Calculated properties

erbium aluminium garnet (Er3Al5O12) (Ia-3d, cubic) | revTPSS | formation enthalpy: -3.3 eV per atom
diamond (carbon) | BLYP | ε(0): 6 [measured: static permittivity 5.5 (diamond, undoped)]
ZnErCsSe3 (Cmcm, orthorhombic) | BEEF-vdW | lattice parameter a: 4.186 Å | b: 16.345 Å | length of lattice vector c: 10.989 Å [measured: a = 4.117, b = 15.816, c = 10.857 Å (153 K, diffraction, on the paper's own axes)]
forsterite (dimagnesium silicate) (Pnma, orthorhombic) | DFT (LDA) | G_iso: 83.5 GPa | aggregate Young's modulus: 208 GPa | isotropic Poisson's ratio: 0.246 | single-crystal elastic constant C11: 209 GPa | single-crystal elastic constant C12: 77.5 GPa | single-crystal elastic constant C13: 76.1 GPa [measured: shear modulus 81.1 GPa (α, olivine, ultrasonic), Young's modulus 201 GPa (orthorhombic, polycrystal, 293 K), Poisson's ratio 0.24 (olivine, single crystal, 298 K, Hill average from single-crystal elastic constants, ultrasonic pulse)]
scheelite-type SrMoO4 (I41/a) | DFT-HSE06 | characteristic Debye temperature Θ: 366 K [measured: Debye temperature 252 K (scheelite, from elastic constants)]
AlB2-type magnesium diboride (P6/mmm, hexagonal) | rVV10 | G_iso: 116 GPa | aggregate Young's modulus: 275 GPa | isotropic Poisson's ratio: 0.188 | single-crystal elastic constant C11: 422 GPa | single-crystal elastic constant C12: 57.1 GPa | single-crystal elastic constant C13: 33.9 GPa [measured: shear modulus 115.6 GPa (polycrystal, 295 K, resonant ultrasound spectroscopy), Young's modulus 385 GPa (single crystal, 60 mN load, inclusion grains in sintered sample, nanoindentation), Poisson's ratio 0.183 (ceramic, resonant ultrasound spectroscopy)]
Ni5Pr (P6/mmm, hexagonal) | rev-vdW-DF2 | cell volume per atom: 14 Å³ per atom [measured: volume 14.12 Å³/atom (diffraction)]
In3Ru (P42/mnm, tetragonal) | r²SCAN+rVV10 | lattice parameter a: 6.998 Å | length of lattice vector c: 7.251 Å [measured: a = 7.003, c = 7.247 Å (diffraction)]
spinel CdCr2S4 (Fd-3m) | OFR2 | formation enthalpy: -0.9 eV per atom
Tl2TeBr6 (P4/mnc) | PBE0 | cell volume per atom: 35 Å³ per atom [measured: volume 33.10 Å³/atom (diffraction)]
chalcopyrite-type zinc germanium diphosphide | r²SCAN+D3 (remark: the highest polar mode's) | frequency of the q = 0 transverse optical mode: 402 cm^-1
Cu2ZnSnS4 (I-4) | AM05 | lattice parameter a: 5.385 Å | length of lattice vector c: 10.777 Å [measured: a = 5.427, c = 10.854 Å (kesterite)]